First-principles data

Within HSE06@PBE, sodium lanthanum oxide in R3̄m, No. 166 is found to have a calculated direct band gap of 5.917 eV.
Within PBEsol, the (010) surface of hydrophilite (calcium chloride) (9.6 Å slab) is found to have a γ_surf of 0.28 J/m^2.
Within PBE+D3(BJ), Sb2S3 in C2/m is found to have an average volume per atom of 23.7 A^3/atom. As measured, Sb2S3 (Pnma) has a volume of 24.41 Å³/atom (diffraction).
Within PBEsol, silica in P2₁, No. 4 is found to have a calculated largest gap near E_F of 5.603 eV and a calculated gap between the highest occupied and lowest unoccupied levels of 5.603 eV. Experiment gives SiO2 (amorphous, fused silica) a band gap of 9.0 eV (298 K).
The (010) surface of W₃Ge₂Si₄ in C2/m, No. 12 (4.6 Å slab) was studied in PW91, where its electronic DOS in a window of about ±0.2 eV centered on the Fermi energy equals 0.753 states/eV per atom.
The (0001) surface of hcp terbium (5.6 Å slab) was studied in PBEsol, where its work function Φ equals 3.42 eV. In experiments on Tb (P63/mmc), the work function is 3 eV (quoted in a compiled table of the elements' work functions).
Within PBE, the (010) surface of In₄NPAs₂ in Cm, No. 8 (8.3 Å slab) is found to have an average nearest-neighbor distance ⟨d_NN⟩ of 2.377 Å, a height difference between the highest and lowest nuclei in the film of 7.194 Å and a shortest interatomic distance of 2.106 Å.
ScInAlN₃ in Cm, No. 8 was studied in LDA (remark: doubtful: it includes the strain energy of another functional's geometry), where its formation energy from the elements equals -1.25 eV/atom.
Si₃P₄ in I4̄3d, No. 220 was studied in revTPSS, where its electronic DOS in a window of about ±0.4 eV centered on the Fermi energy equals 0.247 states/eV per atom.
Within PET-MAD-S 1.6 (machine-learned potential), W₂MoSi₃Ge₃ in C2, No. 5 is found to have a B_0 of 179 GPa.
Within PBEsol, a P-for-S substitution (PS) in MgBe₄SSe₄ in Imm2, No. 44 (1-in-5 replacement) is found to have a total spin magnetic moment of the cell of 1 μ_B and a highest spin moment of any atom of 0.217 μ_B.
A neutral In antisite on the As site (InAs) (site 4 of 5) in In₆PAs₅ in Cm, No. 8 (36-atom supercell, referenced to the pure elements) was studied in SevenNet-0+D3(BJ) (machine-learned potential), where its formation enthalpy equals 1.33 eV.
Within PBE, an O-for-F substitution (OF) in cubic perovskite potassium nickel trifluoride in Pm3̄m, No. 221 (4.17% O doping) (remark: not the ground state) is found to have a length of lattice vector a of 4.070 Å, a ⟨d⟩ from the doped site to its 2 NNs of 1.885 Å and a volume change per atom of -0.562 %.
Cd₃F₂Cl₄ in I4/mmm, No. 139 was studied in PBE, where its average volume per atom equals 28.4 A^3/atom.
Within WC, a film with its surfaces parallel to the (101̄0) planes of Re₃Co (around 9 angstroms thick, outermost rhenium swapped out for tungsten) is found to have a work function Φ of 4.31 eV.
Within PBEsol, a film with its surfaces parallel to the (001) planes of Co₂CuAl (~8 Å thick, indexed on the ordered crystal's axes) is found to have a length of lattice vector a of 5.003 Å, a cell parameter along the b axis of 5.003 Å, an average nearest-neighbor distance ⟨d_NN⟩ of 2.408 Å and a separation of the outermost nuclei along the surface normal of 6.726 Å.
Within r2SCAN+rVV10, the (010) surface of marcasite-type iron diphosphide (14.1 Å slab) (remark: doubtful: it includes the strain energy of another functional's geometry) is found to have a γ_surf of 2.11 J/m^2.
Within PBEsol, the (110) surface of YHg in Pm3̄m, No. 221 (15.6 Å slab) is found to have a work function Φ of 3.60 eV.
Within vdW-DF, the (110) surface of sphalerite-type cadmium telluride (11.4 Å slab) is found to have a CBM depth below vacuum of 3.72 eV. Experiment gives CdTe (F-43m) an electron affinity of 4.28 eV (p-type).
The (100) surface of TaW₅ in P2/m, No. 10 (10.9 Å slab) was studied in optB88-vdW, where its work function Φ equals 4.32 eV.
Within r2SCAN, a N-for-O substitution (NO) in rutile tin dioxide in P4₂/mnm, No. 136 (1-in-32 replacement) is found to have a substitution energy E_sub of 4.59 eV.
Within PBE, the (100) surface of TiAl4 in C2/m (7.2 Å film) is found to have a work function Φ of 4.40 eV.
A neutral Te-site vacancy (VTe) in Cd₃Se₂Te in Cmc2₁, No. 36 (36-atom supercell, referenced to the pure elements) was studied in r2SCAN, where its formation enthalpy equals 2.96 eV.
A neutral Br-site vacancy (VBr) in KSn₂AsBr₂ in P6̄m2, No. 187 (24-atom host supercell) was studied in PBEsol, where its average nearest-neighbor outward relaxation at the defect site equals -0.147 Å and its maximum displacement of a host atom from its unrelaxed position equals 0.442 Å.
Within SevenNet-l3i5 (machine-learned potential), the (112̄0) surface of Nb₃CN₂ in P6̄m2, No. 187 (6.0 Å slab) is found to have a γ_surf of 2.71 J/m^2.
Within PBEsol, a neutral C-site vacancy (VC) (site 3 of 3) in Ti₈C₅ in R3̄m, No. 166 (26-atom host supercell) is found to have an average nearest-neighbor outward relaxation at the defect site of 0.058 Å and a maximum displacement of a host atom from its unrelaxed position of 0.068 Å.
The (101̄0) surface of RuNi in R3̄m, No. 166 (5.3 Å slab) was studied in PBE, where its work function Φ equals 4.73 eV.
Within HSE06, P substituting for C in 3C-SiC in F-43m (1 in 16) (remark: doubtful) is found to have a total spin magnetic moment of the cell of 0.250 μ_B and a highest spin moment of any atom of 0.005 μ_B.
A sheet of Bi3SbTe6 in Cm (3 layers) was studied in rVV10 (remark: doubtful), where its CBM depth below vacuum equals 4.81 eV.
Within HSE06@PBE, a neutral S vacancy (site 2 of 4) in InGa3S4 in P3m1 (32-atom cell) is found to have a calculated largest gap near E_F of 0.831 eV and a calculated gap between the highest occupied and lowest unoccupied levels of 0.831 eV.
CuAg₃O₂ in R3̄m, No. 166 was studied in PBEsol (remark: doubtful: the gap is so narrow that the bands may be crossed or inverted), where its calculated bandgap equals 0.05 eV.
An I-for-S substitution (IS) in 1T-platinum disulfide in P3̄m1, No. 164 (1-in-18 replacement) was studied in LDA, where its calculated largest gap near E_F equals 0.250 eV and its calculated gap between the highest occupied and lowest unoccupied levels equals 0.000 eV. In experiments on undoped PtS2 (P-3m1), the band gap is 0.95 eV.